DFT results

PBEsol gives the (001) surface of Zr2NiCu in P21/m (11.9 Å film) a vacuum work function of 3.18 eV.
PBEsol predicts that a neutral vacancy on the aluminum sublattice in MnFeAl2 in Fm-3m, No. 225 (32-site supercell) has a density of states N(E) averaged over approximately E_F ± 0.4 eV of 0.862 states/eV per atom, a spin polarization near the Fermi level of -57.92 % and a highest spin magnetic moment among all atomic sites of 2.592 μ_B.
r2SCAN predicts that a (001)-oriented Si3C surface in Cmcm, No. 63 (6.6 Å thick film) has a vacuum work function of 4.87 eV.
When La2MoO6 (I41/acd) is measured, the optical gap is 3.65 eV (at an unstated temperature, by reflection spectroscopy, on a powder). r2SCAN0 gives La2MoO6 in I41/acd a calculated largest gap near E_F of 5.201 eV and a calculated energy gap between occupied and unoccupied states of 5.201 eV.
PBEsol predicts that ordered Mg2Si0.25Ge0.75 in Pm-3m, No. 221 has an average volume per atom of 21.3 Å^3/atom.
PBEsol predicts that ordered ScPt2Si0.5Ge0.5 in Amm2, No. 38 has an average volume per atom of 16.0 Å^3/atom.
HSE06 gives Mg3CdZnS3Se2 in Cm a density of 3.494 g/cm3, an average nearest-neighbor distance ⟨d_NN⟩ of 2.451 Å, a unit-cell parameter a of 13.56 Å, a lattice parameter b of 4.073 Å, a unit-cell edge length c of 9.996 Å and a conventional unit cell angle β of 119.6 deg.
r2SCAN+SOC predicts that boron on the silicon site in Li2CdSiO4 in Pmn21, No. 31 (1 of 4 replaced) has a calculated largest gap near E_F of 2.637 eV and a calculated energy gap between occupied and unoccupied states of 0.388 eV.
r2SCAN gives Hg2Mg3ZnSSe5 in Cm, No. 8 a conduction-band effective mass of 0.16 m0.
vdW-DF2 gives a (11-20)-oriented La3Pd2Ag surface in R-3c, No. 167 (3.8 Å thick film) (remark: doubtful: the cell's symmetry or starting geometry may have kept it from a lower structure) a vacuum work function of 3.11 eV.
WC predicts that a (110)-oriented AuIn6Bi2 surface in P2/m, No. 10 (7.6 Å thick film) has a calculated bandgap of 0.00 eV.
PBEsol gives Fe2IrRh3Pt3 in Cm, No. 8 (remark: not the ground state) a total magnetic moment per atom of 0.70 μ_B/atom.